When neutral Nb on the Cr site (NbCr) in Nb2Cr3Al (R-3m) (24-site supercell) is calculated with HSE06, the density of states within about 0.4 eV of the Fermi level is 0.439 states/eV per atom. We ran LDA on D019 Fe3Ga (P63/mmc) and found that its density of states within about 0.4 eV of the Fermi level is 1.061 states/eV per atom, its spin polarisation near the Fermi level is -6.18 % and its largest spin moment on one atom is 1.749 μB. In the lab, Fe3Ga (Fm-3m) shows an ordered moment of 1.7 μB (for Fe). We ran OFR2 on Sc3Sn2Si3 (P-62m) and found that its density of states within about 0.4 eV of the Fermi level is 0.434 states/eV per atom. We ran HSE06 on neutral Ge on the Pt site (GePt) (next to 3 Ge, 5 Pt and 2 Si) in Pt6Ge3Si (C2/m) (30-site supercell) and found that its density of states within about 0.4 eV of the Fermi level is 0.268 states/eV per atom.